crystal	symmetry	system	lab value	method	result
monoclinic Pb3S2Br2	C2/m	-	-	DD-PBE0	theoretical minimum direct energy gap 1.907 eV
rhombohedral Ag7Zr6F31	R-3	under uniaxial strain of -1% in the [11-20] direction	-	evGW0@r2SCAN	theoretical minimum direct energy gap 6.301 eV
trigonal silver gallium sulfide (AgGaS2)	P3m1	-	AgGaS2 (I-42d): band gap 2.64 eV (optical absorption edge), shear modulus 19 GPa, Young's modulus 52 GPa	HSE06	theoretical minimum direct energy gap 2.123 eV; G_Hill 16.09 GPa; Young's modulus (Voigt–Reuss–Hill average) 45.20 GPa; elastic modulus C11 100.1 GPa; elastic modulus C12 74.36 GPa; elastic modulus C13 47.80 GPa
rhombohedral Cd7HgS7Se	R3m	-	-	HSE06	theoretical minimum direct energy gap 1.109 eV